Formula	Space group	System	Functional	Remark	Result	expt.
SrHfO3	Pnma	(001) facet, 5.7 Å film	SevenNet-l3i5 (machine-learned potential)	-	surface energy γ 1.07 J m-2	-
fct FePt	-	(110) facet, 5.7 Å film	DFT-LDA	doubtful: it includes the strain energy of another functional's geometry	surface energy γ 2.81 J m-2	-
Al2Ga2AsPSb2	Pm	-	GGA-PBE	-	ΔH_f -0.25 eV/atom	-
PrTiO3	R-3c	-	MACE-MPA-0 (machine-learned potential)	-	V/N 12.4 Å³ per atom	-
anti-Ruddlesden–Popper Ca4As2O	-	(100) facet, 9.0 Å film	r2SCAN+rVV10	-	surface energy γ 1.05 J m-2	-
LiZnP	-	(110)-oriented film, about 8 Å thick	PBEsol+D3(BJ)	-	calculated E_g (direct) 1.474 eV	-
BiSbSTe2	R3m	isolated sheet, 1 layer	MACE-MPA-0+D3(BJ) (machine-learned potential)	-	energy of cleavage 0.48 J m-2	-
NaCrSe2	R-3m	-	r²SCAN	-	V/N 20.6 Å³ per atom	volume = 20.50 Å³/atom (300 K, diffraction)